First-principles data

According to r²SCAN, BiAl(BO₃)₂ in C2 has a formation energy per atom of -2.5 eV per atom.
According to r2SCAN, of the electrons alone, RbSrCl3 in R-3 has a birefringence δ of 0.012 and a refractive index (RI) of 1.521.
At the GGA-PBEsol level, Sr2CdZn3 in P-6m2 shows a magnetic moment of 0.0 μ_B/atom.
Measurements on UO3 (P-3m1) find a density of 8.3 g/cm³ (α, hexagonal). According to r2SCAN+D4, α-uranium trioxide in P3̄m1 has a crystal density of 9.34 g cm⁻³ and an E_compound − E_competing phases of 44 meV atom⁻¹.
At the r2SCAN+rVV10 level, Zn₃Te₂I₂ in P4̄m2 shows an electron effective mass for density of states calculations of 0.19 mₑ, a m*e along the lightest axis of 0.19 mₑ, a heaviest principal electron mass of 0.22 mₑ, a vertical energy gap from the conduction band edge to the next band up of 0.88 eV, a density of states effective mass of holes mdh of 1.88 mₑ and a mh* along the lightest direction of 0.60 mₑ.
According to r²SCAN, RbHTe in P4mm has a crystal density of 3.71 g cm⁻³ and a cohesive energy of the solid of 2.39 eV per atom.
At the phonons alone in r2SCAN, at 300 K level, Pd₅InP (palladium indium phosphide) in P4/mmm shows a r2SCAN electron mean free path at 300 K of 26.4 nm.
According to r²SCAN, Ac2TiO5 in Pnma has a computed lowest direct bandgap of 4.01 eV.
According to r2SCAN+D4, lanthanum oxysulfate in C2/c has a formation energy per atom of -3.0 eV per atom.
At the HSE level, BaMg₂F₆ (barium magnesium fluoride) in P4/mmm shows a computed bandgap energy of 9.4 eV.
At the GGA-PBE level, La₂Rh₃Cd intermetallic in P3̄m1 shows a magnetic moment of 0.0 μ_B/atom.
At the r2SCAN+U level, CuNiO₂ (copper nickel oxide) in C2/m shows a crystal density of 6.65 g cm⁻³ and an E_compound − E_competing phases of 26 meV atom⁻¹.
According to r2SCAN+rVV10, Cs₂LiNbO₄ (cesium lithium niobium oxide) in Cmc2₁ has a formation energy per atom of -2.5 eV per atom.
According to derived from HSE06 and from the Bethe-Salpeter equation (on r2SCAN's bands), Ba₂GeSiO₆ in Cm has a lowest singlet exciton energy (minimum HSE06 direct gap minus exciton binding energy) of 4.74 eV.
According to GGA-PBEsol, Cs2GeBr2F4 in I4/mmm has a computed lowest direct bandgap of 3.48 eV.
At the GGA-PBEsol level, Pd₂CuIn intermetallic in P4/mmm shows an electrical resistivity of a square nanowire 8 nm wide at 300 K of 20.2 micro-ohm cm.
According to r²SCAN, YScSn6 in Fm-3m has a formation energy per atom of -0.3 eV per atom.
At the r²SCAN level, YPt₂Al intermetallic in Fm3̄m shows a volume per atom of 18 Å³/atom.
According to r2SCAN+rVV10, K2LiOCl in P4/mmm has a formation energy per atom of -1.8 eV per atom.
According to r2SCAN+rVV10, Si₂N₂ICl in Pc has a maximum phonon frequency ω_max at the Gamma point (no NAC) of 989 1/cm, a wavenumber of the most intense Raman band in the 120–400 cm⁻¹ region of 155 1/cm, an absolute Raman efficiency of the dominant line in the 120–400 cm⁻¹ window of 308.9 10⁻⁹ per cm and steradian, a total Raman dS/dΩ (non-LO modes, 120–400 cm⁻¹) of 568.7 10⁻⁹ per cm and steradian and an area of the dominant Raman band in the 120–400 cm⁻¹ window normalised to the whole-spectrum area of 30 %.
According to r²SCAN, PbAlO(BO3) in Pnma has a formation energy per atom of -2.5 eV per atom.
According to an independent-particle absorption spectrum (r2SCAN, shifted to HSE06's gap), half-Heusler titanium nickel tin has a high-frequency dielectric constant ε∞ in the independent-particle approximation of 20.55, a long-wavelength birefringence in the independent-particle approximation of 0.000, a static refractive index in the independent-particle approximation of 4.53, a spread of the absorption onset energy E_onset between polarisations of 0.00 eV and a computed optical absorption edge minus bandgap of 0.99 eV.
At the r2SCAN+rVV10 level, PdBi intermetallic in P6₃/mmc shows a net transport spin polarization along the majority-spin direction of 0.0 %, a root mean square Fermi velocity of 10.42 10⁵ m/s, an ωp,min over all directions of 6.86 eV, a ρλ of 10.3 10⁻¹⁶ Ω m², a (ρλ)_min (best transport axis) of 9.8 10⁻¹⁶ Ω m² and a (ρλ)_max (worst axis) of 11.7 10⁻¹⁶ Ω m².
Experimentally, SrTiO3 (I4/mcm) has a volume of 11.84 Å³/atom (diffraction). According to r²SCAN, tetragonal strontium titanate in I4/mcm has a volume per atom of 12 Å³/atom.